{"formula": "NaBr", "sg": "R-3m", "case": "neutral Br vacancy, under +1.5% of biaxial strain in the (111) plane, 32-atom cell, Br-rich", "xc": "PBE+D3(BJ)", "remark": "doubtful: it includes the strain energy of another functional's geometry", "formation enthalpy [eV]": 4.59}
{"formula": "BaTaO3", "sg": "Pm-3m", "case": "neutral Ba vacancy defect, 35-atom supercell, referenced to the pure elements", "xc": "r2SCAN", "remark": "doubtful: it includes the strain energy of another functional's geometry", "formation enthalpy [eV]": 1.64}
{"formula": "CuPt-ordered In0.5Al0.5P", "case": "Sn substituting for P (next to 3 Al and 1 In), 1 out of 14", "xc": "r2SCAN", "total spin moment m_s of the cell [μ_B]": 1, "largest atomic spin magnetic moment [μ_B]": 0.281}
{"formula": "TaTiCN", "sg": "P4/mmm", "case": "neutral Ti vacancy defect, cell size N_atoms = 32", "xc": "r2SCAN", "N(E) within ~0.4 eV of E_F [states/eV per atom]": 0.317}
{"formula": "BiSbTe3", "sg": "P21/m", "case": "sheet, 2 layers", "xc": "SCAN", "conduction band minimum below the vacuum level [eV]": 4.42}
{"formula": "spinel CdGa2O4", "sg": "Fd-3m", "case": "neutral Ga vacancy defect, cell size N_atoms = 28", "xc": "PBEsol", "calculated largest spacing between adjacent energy levels near the Fermi level [eV]": 1.411, "calculated HOMO-LUMO energy gap ΔE_HL [eV]": 0.000, "experiment": "undoped CdGa2O4 (Fd-3m): band gap 3.5 eV (powder, diffuse reflectance)"}
{"formula": "ilmenite NaBiO3", "sg": "R-3", "case": "(11-20) facet, d_slab = 8.4 Å", "xc": "PBEsol", "E_vac − E_VBM [eV]": 6.88}
{"formula": "ordered Ge2.5Si0.5C", "sg": "P3m1", "case": "(11-20) facet, d_slab = 9.0 Å", "xc": "PBE", "E_vac − E_VBM [eV]": 4.51}
{"formula": "4H-SnS2", "case": "sheet, thickness of 4 layers", "xc": "LDA", "remark": "doubtful", "conduction band minimum below the vacuum level [eV]": 5.66, "experiment": "SnS2 (P-3m1): electron affinity 4.24 eV"}
{"formula": "ordered Sn0.125Si0.875", "sg": "P-43m", "case": "C substituting for Si (next to 3 Si and 1 Sn), 1 out of 28", "xc": "PET-OMAD-S (machine-learned potential)", "substitutional energy [eV]": 1.20}
{"formula": "ordered Ga0.8Al0.2Sb", "sg": "Imm2", "case": "(100) facet, d_slab = 6.6 Å", "xc": "PBE", "E_vac − E_VBM [eV]": 4.65}
{"formula": "ordered InSe0.5S0.5", "sg": "P3m1", "case": "sheet, thickness of 4 layers", "xc": "PBE+D3(BJ)", "energy of cleavage [J m⁻²]": 0.31}
{"formula": "GaAl2SbAs2", "sg": "P3m1", "case": "(11-20) facet, d_slab = 8.4 Å", "xc": "PBE", "surface energy per unit area [J m⁻²]": 0.53}
{"formula": "WMo2Si6", "sg": "C222", "xc": "LDA", "E_form [eV/atom]": -0.49}
{"formula": "Pt2Pd4Si3", "sg": "Amm2", "case": "Zn substituting for Pd (site 1 of 3), 1 out of 16", "xc": "SevenNet-l3i5 (machine-learned potential)", "substitutional energy [eV]": 1.09}
{"formula": "AlGa2PAs2", "sg": "Imm2", "case": "(100) surface, 4.0 Å film", "xc": "HSE06@PBE", "conduction band minimum below the vacuum level [eV]": 3.34}